hexagonal Sc₃ZrB₈ (P6/mmm) by r²SCAN -> atomic volume 10.1 Å³/atom
orthorhombic HfOsSi (Ima2) by r²SCAN -> atomic volume 15.6 Å³/atom
Cu2HgSiTe2Se2 (C2) by r2SCAN+rVV10 -> atomic volume 24.8 Å³/atom
cubic TaNb (Pm-3m) by r²SCAN -> atomic volume 18.0 Å³/atom
hexagonal SrErCd₄ (P6/mmm) by r²SCAN -> atomic volume 26.9 Å³/atom
FeVO4·H2O (P-1) by r2SCAN+U -> atomic volume 10.6 Å³/atom; vs observed: volume 10.54 Å³/atom (diffraction)
rhombohedral Ho₂Co₁₅Ni₂ (R-3m) by r²SCAN -> atomic volume 12.5 Å³/atom
orthorhombic Na₂CdS₂ (Ibam) by r2SCAN+rVV10 -> atomic volume 23.1 Å³/atom
rhombohedral Mn₄RhS₈ (R3m) by r²SCAN -> atomic volume 18.8 Å³/atom
pyrite-type zinc peroxide by HSE -> atomic volume 9.7 Å³/atom
cubic Ho₇S₈ (Fm-3m) by r²SCAN -> atomic volume 21.8 Å³/atom
cubic ZnBe₃Se₄ (P-43m) by r²SCAN -> atomic volume 18.6 Å³/atom
trigonal CoCu₃Al₆ (P3m1) by r²SCAN -> atomic volume 14.2 Å³/atom
Y3PtAl3Ge2 (P-62m) by r²SCAN -> atomic volume 19.8 Å³/atom
monoclinic Y₂PdGa (P2₁/m) by r²SCAN -> atomic volume 23.1 Å³/atom
Y2In2S (R-3m) by r²SCAN -> atomic volume 26.5 Å³/atom